- tetragonal spinel ZnV₂O₄: r2SCAN meta-GGA (remark: not the ground state; doubtful: the cell's symmetry or starting geometry may have kept it from a lower structure) cell length a 5.923 Å, c-axis length 8.375 Å [experimental value: a = 5.953, c = 8.374 Å (1.8 K, neutron powder diffraction)]
- Ba₂MgZn₃Si₄ [P4̄m2], substitutional potassium on the barium site, substituted fraction x = 1/8: r2SCAN meta-GGA cell length a 4.433 Å, c-axis length 10.81 Å, average nearest-neighbor distance at the 16-coordinate dopant site 3.422 Å, change in cell volume per atom -0.581 %
- Ti₆NO [R3̄]: r2SCAN meta-GGA cell length a 5.124 Å, c-axis length 14.44 Å
- perovskite ZnGeO₃ [Pnma], substitutional copper on the germanium site, substituted fraction x = 1/8: r2SCAN meta-GGA cell length a 5.064 Å, b lattice parameter 7.350 Å, c-axis length 4.992 Å, average nearest-neighbor distance at the 6-coordinate dopant site 1.953 Å, change in cell volume per atom 0.311 %
- Sr₂Pd₃ZnSi₄ [C222], substitutional lead on the silicon site (site 3 of 3), substituted fraction x = 1/12: r2SCAN meta-GGA cell length a 6.119 Å, b lattice parameter 6.082 Å, c-axis length 10.27 Å, average nearest-neighbor distance at the 5-coordinate dopant site 2.838 Å, change in cell volume per atom 2.989 %
- Ti3VC2 [P63/mmc], Mn substituting for V, 1 in 8: r2SCAN meta-GGA (remark: doubtful) cell length a 3.033 Å, c-axis length 19.03 Å, average nearest-neighbor distance at the 12-coordinate dopant site 2.973 Å, change in cell volume per atom 2.397 %
- CeSbTe, (001)-oriented slab, ≈9-Å-thick layer: DFT (PBEsol) cell length a 4.317 Å, nearest-neighbor distance averaged over all atoms 3.146 Å, height difference Δz between the highest and lowest atoms 6.775 Å
- rock-salt NpTe, substitutional zirconium on the neptunium site, substituted fraction x = 1/16: DFT (PBEsol) cell length a 6.079 Å, average nearest-neighbor distance at the 6-coordinate dopant site 2.985 Å, change in cell volume per atom -0.989 %
- TiSn₃S₇Se [R3m], substitutional arsenic on the sulfur site (site 3 of 3), substituted fraction x = 1/14: r2SCAN meta-GGA cell length a 7.539 Å, c-axis length 17.32 Å, average nearest-neighbor distance at the 3-coordinate dopant site 2.674 Å, change in cell volume per atom 1.424 %
- Ti₂C [I4₁/amd]: r2SCAN meta-GGA cell length a 6.098 Å, c-axis length 8.614 Å
- Ag2Al3 [R-3m]: r2SCAN meta-GGA cell length a 2.944 Å, c-axis length 32.70 Å, mass density 6.021 g/cm3, nearest-neighbor distance averaged over all atoms 2.761 Å, shortest interatomic distance 2.758 Å
- Ba₂Au₂SnAs [P6̄m2]: r2SCAN meta-GGA cell length a 4.641 Å, c-axis length 9.623 Å, mass density 7.976 g/cm3, nearest-neighbor distance averaged over all atoms 2.954 Å, shortest interatomic distance 2.679 Å